Computed values

## GeSi2 (P3m1, trigonal)
PW91 results
remark: without LO-TO splitting
highest zone-center phonon: 476 cm-1

## MnCl3, sheet
DFT (LDA) results
largest spin moment on one atom: 3.529 μB

## RbZn4As3 (P4/mmm, tetragonal)
SCAN results
calculated band gap: 0.17 eV
measured: band gap = 0.58 eV (polycrystal, Arrhenius fit of intrinsic resistivity above 595 K)

## CdHg2Zn2S5 (Imm2), +0.75% biaxial strain in the (010) plane
PBE+D3(BJ) results
hole mass (harmonic mean over directions): 0.225 m_e

## Zr3TiPt4Si4 (Pm, monoclinic), -1% biaxial strain parallel to (001)
DFT-r2SCAN results
lattice constant a: 6.502 Å
lattice constant b: 3.843 Å
lattice constant c: 7.568 Å
density: 10.66 g/cm³
mean distance to the nearest neighbour: 2.539 Å
shortest distance from Pt to its first shell of neighbours: 2.427 Å

## beta-cobalt
DFT (LDA) results
magnetic moment: 1.65 μB/atom
measured: saturation moment per atom = 1.7 μB (fcc, approximate value)

## WMoS4 (P-6m2), +2% uniaxial strain along [11-20], other dimensions held
optB88-vdW results
hole mass (harmonic mean over directions): 0.699 m_e
energy relative to the unstrained cell: 4.929 meV/atom
uniaxial stress, positive in tension: 4.167 GPa

## Co3Fe (C2/m, monoclinic)
PET-OMat-S (machine-learned potential) results
shear modulus (Hill average): 75.50 GPa
Young's modulus (Hill average): 198.1 GPa
Poisson's ratio (Hill average): 0.312
longitudinal speed of sound in a polycrystal: 5.630 km/s
transverse speed of sound in a polycrystal: 2.943 km/s
elastic Debye temperature: 439.7 K

## Al3PAsSb (Imm2, orthorhombic), same cell size and shape as Ga3PAsSb
DFT-PBE results
remark: doubtful
electron effective mass: 0.18 m_e

## PbSnTe2 (R-3m, rhombohedral)
DFT (LDA) results
bulk modulus: 49 GPa

## Nb3Ga (Pm-3n, cubic), same cell size and shape as V3Ga
DFT-r2SCAN results
mean distance to the nearest neighbour: 2.450 Å
mean distance from the Nb site to its 14 nearest neighbours: 2.765 Å

## InAlN2 (P3m1, trigonal), +0.5% biaxial strain parallel to (0001)
GW (G0W0 from PBE) results
calculated band gap: 1.53 eV
measured: Al0.5In0.5N (alloy, wurtzite, P63mc): optical gap = 2.56 eV (film, sputtered on sapphire, degenerate n-type 10^20-10^21 cm-3, Burstein-Moss shifted)

## Pr2Fe4Ge5 (Ibam, orthorhombic)
DFT-PBE results
volume: 17.5 Å³/atom

## Mg2Cd3Te5 (R3m, rhombohedral), uniaxial [0001] strain of -2%
revTPSS results
calculated band gap: 1.38 eV
measured: Cd0.6Mg0.4Te (alloy, F-43m): band gap = 2.35 eV (film, 5 K)

## PdPtSi2 (Pmn21, orthorhombic), +3% biaxial strain parallel to (001)
PET-OMAD-S (machine-learned potential) results
volume: 15.1 Å³/atom

## Mg3SSeTe (P3m1, trigonal), uniaxial [11-20] strain of +0.5%
DFT-PBE results
lattice constant a: 4.275 Å
lattice constant c: 10.54 Å
density: 3.090 g/cm³
mean distance to the nearest neighbour: 2.567 Å
shortest distance from Te to its first shell of neighbours: 2.732 Å
longest distance from Te to its first shell of neighbours: 2.805 Å

## gallium niobate (Cmmm, orthorhombic)
DFT-PBE results
volume: 11.4 Å³/atom
measured: GaNbO4 (C2): volume = 12.59 Å³/atom (diffraction)

## niobium dioxide (I41/amd, tetragonal), uniaxial [110] strain of +1%
DFT-PBEsol results
volume: 11.7 Å³/atom
measured: unstrained NbO2 (I41/a): volume = 11.69 Å³/atom (diffraction)

## WMoS3Se (P3m1, trigonal), uniaxial [1-100] strain of +3%
GFN1-xTB (tight binding) results
electron effective mass: 0.95 m_e

## TiSiO4 (P2)
DFT-HSE06 results
calculated band gap: 5.25 eV

## CuInOS (Pmm2, orthorhombic)
MACE-MPA-0 (machine-learned potential) results
remark: without LO-TO splitting
highest zone-center phonon: 442 cm-1

## FeCoW2O8 (P2, monoclinic), +3% biaxial strain parallel to (001)
MACE-MPA-0 (machine-learned potential) results
volume: 12.3 Å³/atom

## Al2NP (R3m, rhombohedral), uniaxial [1-100] strain of -0.5%
DFT-PBEsol results
energy relative to the unstrained cell: 0.133 meV/atom
uniaxial stress, positive in tension: -0.641 GPa

## AgRhPtBi (F-43m, cubic)
RPBE results
density of states within about 0.2 eV of the Fermi level: 0.777 states/eV per atom
mean Fermi velocity: 3.657 10⁵ m/s